DFT results

CaZrO₂S [P4/mmm] / revPBE / calculated Eg (direct): 2.595 eV
Mg₃Si₂GeN₆ [P31m] / MACE-MPA-0 (machine-learned potential) / formation energy per atom: -0.75 eV per atom
rhombohedral GeSe / WC / calculated Eg (direct): 0.274 eV [experiment: GeSe (Pnma): smallest direct gap 1.15 eV (single crystal, room-temperature absorption)]
HfSnS₂Se₂ [P3m1], -2.25% [112̄0] uniaxial strain / GW (G0W0 from PBE) / calculated E_gap: 1.18 eV
In₆Se₅S, atomically thin sheet, -2.4% in-plane biaxial strain / PBEsol / electron affinity: 4.13 eV
Mn₂CoCuSb₂ [P4̄m2], +1.5% equibiaxial strain in (100) / revPBE / DOS near EF (about ±0.2 eV): 0.282 states/eV per atom / spin polarization P close to the Fermi level: 93.86 % / largest on-site spin moment: 3.705 μB
ZrMoSn₂S₄Se₄ [P3m1] / PET-OMat-S (machine-learned potential) (remark: doubtful: it includes the strain energy of another functional's geometry) / formation energy per atom: -0.60 eV per atom
KNa3In2Al2 [P-4m2], -0.5% uniaxial strain along [110] / MACE-MPA-0 (machine-learned potential) / volume per atom: 25.2 A^3/atom
PtNi₅ [C2/m] / PBE / volume per atom: 11.8 A^3/atom
Na₂TeO [P6̄m2], P = 5 GPa / PBE / ρ_calc: 4.231 g cm⁻³ / average nearest-neighbour interatomic distance: 2.433 Å / average Te-site bond length (7 nearest neighbors): 3.156 Å
TiNiSi₂ [P4/mmm] / PBEsol / volume per atom: 12.4 A^3/atom
body-centered cubic W / PBEsol / length of lattice vector a: 3.155 Å / ρ_calc: 19.45 g cm⁻³ / average nearest-neighbour interatomic distance: 2.732 Å [experiment: a = 3.165 Å (cubic, 293 K, asymmetric X-ray film method), density 19.3 g/cm³ (bcc, wire)]
Ruddlesden-Popper Sr₃Fe₂O₆ [I4/mmm] / r2SCAN / net magnetization: 0.00 μB/atom
SrCr₄O₈ [R3̄m] / PBE+U / formation energy per atom: -2.36 eV per atom
BiSbI₆, atomically thin sheet, -2% uniaxial strain along the shortest lattice vector / LDA / ionization potential (IP): 6.13 eV
Pb₂SSe [R3̄m] / PBE / ΔE relative to Pmmm: -5.71 meV per atom
In₃GaN₂As₂ [P3m1] / MACE-MPA-0 (machine-learned potential) / formation energy per atom: 0.01 eV per atom
InAl₃O₆ [R3], +3% equibiaxial strain in (112̄0) / PBEsol / energy relative to the unstrained structure: 19.16 meV per atom / mean biaxial stress (tension positive): 10.59 GPa
Cd₂Zn₂SeTe₃ [R3m] / PBE / volume per atom: 31.2 A^3/atom
WMoSTe₃ [Pmc2₁], +1% equibiaxial strain in (001) / vdW-DF-cx / calculated Eg (direct): 0.820 eV
CdMnTe₂ [R3m], P = 1.5 GPa / PBE / net magnetization: 1.25 μB/atom
wurtzite AlN, +0.8% [0001] uniaxial strain / r2SCAN / lowest Γ-point phonon frequency excluding acoustic modes (imaginary reported as negative): 248.5 cm^-1
FePtNi₂ [P6̄m2], -2.4% [11̄00] uniaxial strain / PBE / length of lattice vector a: 2.595 Å / c-axis lattice parameter: 8.419 Å / ρ_calc: 12.24 g cm⁻³ / average nearest-neighbour interatomic distance: 2.507 Å / minimum first-shell distance around Fe: 2.478 Å / longest Fe–X distance (X = first-shell neighbor): 2.664 Å
CrNbS4 [Cmmm], spins ferromagnetic / revPBE / DOS near EF (about ±0.4 eV): 0.453 states/eV per atom / spin polarization P close to the Fermi level: 48.60 % / largest on-site spin moment: 2.727 μB
Cr₃GaP [Pm3̄m] / LDA / elastic constant C44: 16.09 GPa / largest on-site spin moment: 2.204 μB / VRH Poisson's ratio: 0.314
Ti4InAlO2 [P-6m2], +1.6% biaxial strain in the (10-10) plane / PBE / volume per atom: 14.1 A^3/atom
Ge2As2Te5 [P-3m1], P-3m1 order with 0% unlike pairs / vdW-DF (remark: doubtful: it includes the strain energy of another functional's geometry) / formation energy per atom: 0.08 eV per atom
RuRhCo₂ [Cm] / PBEsol (remark: doubtful: it includes the strain energy of another functional's geometry) / formation energy per atom: 0.11 eV per atom
Ni₆BSi₂ [P6̄2m] / PBEsol / length of lattice vector a: 6.076 Å / c-axis lattice parameter: 2.807 Å / ρ_calc: 7.758 g cm⁻³ / average nearest-neighbour interatomic distance: 2.212 Å [experiment: a = 6.105, c = 2.875 Å (Fe2P type (C22))]
Sc₃InN₄ [C2/m], -1% equibiaxial strain in (001) / PBE / longest N–X distance (X = first-shell neighbor): 2.360 Å / perpendicular strain ε⊥ along the (001) normal: 0.674 %
ZrW3Si4 [Cmc21] / PBEsol / DOS near EF (about ±0.4 eV): 0.583 states/eV per atom
SiGe [C2/m], -1.5% equibiaxial strain in (100) / GLLB-SC / directionally averaged hole effective mass (harmonic mean): 0.159 m0